| crystal | space group | case | functional | mean atomic volume [Å³ per atom] | observed |
|---|---|---|---|---|---|
| CaYHfB6 | P6mm | - | r²SCAN | 11.3 | - |
| LiFeF4 | I41md | - | HSE | 10.9 | - |
| Mg2NBr | Pna21 | - | GGA-PBE | 19.8 | - |
| LiFe3O6 | R3 | - | r²SCAN | 9.4 | - |
| PbIF | Pnma | - | r²SCAN | 27.9 | PbIF (P4/nmm): volume = 26.33 Å³/atom (293 K, diffraction) |
| CuCoF6 | R-3 | - | HSE | 10.9 | - |
| TlMn2SbTe | I41md | - | r²SCAN | 30.4 | - |
| tantalum iridium boride (Ta4Ir2B11) | P-3m1 | without spin polarization | GGA-PBE | 9.7 | - |
| Ca2BeSb2 | Ibam | - | r2SCAN+rVV10 | 26.2 | - |
| MgSiAs2 | C222 | - | r²SCAN | 23.3 | - |
| CdZrFr2Po4 | C2 | - | r2SCAN+rVV10 | 45.7 | - |
| AuPTe | P212121 | - | r2SCAN+D4 | 25.0 | - |